At the rigid-ion Morse (force field) level, GeSnO4 (Pmmm) shows a GH of 130.1 GPa and a Young's modulus (Voigt–Reuss–Hill average) of 331.4 GPa.
According to PBEsol+D3(BJ), Pb incorporated on the Al sublattice (PbAl) (site 2 of 3) in ordered Ga0.5Al0.5P (P3m1, no. 156) (1 in 9) (remark: doubtful: it includes the strain energy of another functional's geometry) has a substitution energy of 2.4 eV.
At the DFT (r2SCAN) level, a slab cut parallel to the (100) plane of AuAl (about 13 Å thick) shows a workfunction of 4.4 eV.
According to r²SCAN+D3(BJ)-ATM, the (10-10) facet of lanthanum yttrium oxide (LaYO3) (R32, no. 155) (6.9 Å film) has an IP of 4.6 eV.
According to MACE-MPA-0 (machine-learned potential), Ti4O5 (100) (I4/m, no. 87) (10.0 Å film) has a surface energy σ of 1.1 J/m2.
At the LDA+SOC level, the (101) surface of NaBi (P4/mmm) (8.5 Å film) (remark: doubtful: it includes the strain energy of another functional's geometry) shows a surface energy σ of 0.4 J/m2.
At the PET-MAD-S 1.6+D3(BJ) (machine-learned potential) level, cesium hexafluorogermanate (Cs2GeF6) (P-3m1, no. 164) shows a formation energy of -3.1 eV per atom.
According to PET-OMAD-S (machine-learned potential), WRu3 (0001) (P6_3/mmc, no. 194) (4.3 Å film) has a surface energy σ of 2.6 J/m2.
At the DFT (PBEsol) level, Hf3AlN (110) (Cmcm, no. 63) (9.5 Å film) shows a mean nearest-neighbor separation of 2.283 Å, a slab thickness between the outermost nuclei of 8.195 Å and a minimum interatomic distance of 2.044 Å.
At the DFT (PBEsol) level, Li5Mg (11-20) (P-6m2, no. 187) (9.2 Å film) shows a surface energy σ of 0.6 J/m2.
At the LAK level, SnSi7 (Cm) shows a computed largest energy gap near the Fermi level of 0.792 eV and a computed occupied-unoccupied gap of 0.792 eV.
At the DFT (r2SCAN) level, the (11-20) surface of Al4P3Sb (R3m) (6.0 Å film) (remark: doubtful: it includes the strain energy of another functional's geometry) shows a surface energy σ of 0.9 J/m2.
According to PET-MAD-S 1.6+D3(BJ) (machine-learned potential), an ultrathin sheet of BiSbS3 (Cm, no. 8) (1 layer) has a cleaving energy of 0.3 J/m2.
At the DFT (PBEsol) level, a neutral Cu interstitial in KCuO (I4/mmm) (36-atom cell) shows a total spin moment ms of the cell of 1 Bohr magnetons and a largest local spin magnetic moment μ_spin of 0.113 Bohr magnetons.
According to DFT (PBE), Ta substituting for Nb in YNbSi4 (C2) (1 in 5) (remark: doubtful: it includes the strain energy of another functional's geometry) has a substitution energy of 0.3 eV.
At the DFT (PBEsol) level, manganese phosphide (MnP) (Pnma, no. 62) shows a lattice parameter along the a axis of 5.156 Å, a b of 3.090 Å, a lattice parameter c of 5.809 Å, a mass density of 6.166 g/cc, a mean nearest-neighbor separation of 2.247 Å and a minimum interatomic distance of 2.247 Å. In experiments on it, a = 5.916 Å (orthorhombic, distorted NiAs type (Pbnm setting), single crystal, Pbnm setting, on the paper's own axes) and the density is 5.706 g/cm³ (X-ray).
At the DFT (PBEsol) level, InGaNAs (11-20) (P3m1, no. 156) (3.7 Å film) shows an IP of 5.1 eV.
According to DFT (PBE), KNaTe (001) (Pnma, no. 62) (4.7 Å film) has an IP of 3.2 eV.
According to DFT (PBE), CSi3 (11-20) (R3m, no. 160) (6.8 Å film) has a mean nearest-neighbor separation of 1.992 Å, a slab thickness between the outermost nuclei of 6.535 Å and a minimum interatomic distance of 1.845 Å.
At the DFT-LDA level, CdPb3Sn2S6 (Pm, no. 6) (remark: doubtful: it includes the strain energy of another functional's geometry) shows a formation energy of -0.5 eV per atom.
At the DFT (r2SCAN) level, the (10-10) surface of wurtzite GaAs (P63mc) (17.5 Å film) shows an IP of 5.1 eV. Experiment gives GaAs (F-43m) an ionisation energy of 5.5 eV (photoemission threshold).
At the DFT (PBEsol) level, ScAlInN3 (Cc) (remark: doubtful: it includes the strain energy of another functional's geometry) shows a formation energy of -1.1 eV per atom.
At the vdW-DF-C09 level, a slab cut parallel to the (100) plane of PdNi (about 13 Å thick ({111} on the underlying cubic axes), with Au for the outermost Pd) shows a total magnetic moment per atom of 0.4 μB/atom.
At the DFT (PBE) level, Sc2InN3 (10-10) (P-3m1, no. 164) (8.4 Å film) shows an E_vac − E_CBM of 3.5 eV.
At the DFT (PBE) level, neutral F at an interstitial site (F_i) in ordered MgTe0.5S0.5 (P-4m2, no. 115) (32-atom cell) shows a largest displacement magnitude among host-lattice atoms of 0.348 Å.
At the DFT (PBE) level, a neutral Cl vacancy defect (VCl) (next to 6 K) in ordered Cs0.25K0.75Cl (Pm-3m, no. 221) (32-atom cell) shows a mean radial displacement of the defect's first coordination shell (positive outward) of 0.082 Å and a largest displacement magnitude among host-lattice atoms of 0.082 Å.
At the DFT (r2SCAN) level, the (010) surface of Hf2CN (Pmmn) (6.9 Å film) (remark: doubtful: it includes the strain energy of another functional's geometry) shows a surface energy σ of 1.9 J/m2.
According to DFT (r2SCAN), the (10-10) facet of niccolite (nickel arsenide) (15.6 Å film) has a near-Fermi-level density of states (DOS, window half-width ≈ 0.2 eV) of 0.518 states/eV per atom.
At the MACE-MPA-0 (machine-learned potential) level, Ni2Pt4Si3 (Amm2, no. 38) shows an atomic volume of 14 Å³ per atom.
According to PBEsol+U, ordered Zn0.5Hg0.5Te (11-20) (R3m, no. 160) (11.3 Å film) has an IP of 5.2 eV.
According to PET-OMat-S (machine-learned potential), Bi incorporated on the Te sublattice (BiTe) (site 2 of 2) in ordered MgS0.75Te0.25 (Pm, no. 6) (1 in 4) has a substitution energy of 2.4 eV.
According to PBE+D2, the (100) surface of marcasite-type RuP2 (Pnnm) (5.1 Å film) (remark: doubtful: it includes the strain energy of another functional's geometry) has a surface energy σ of 2.8 J/m2.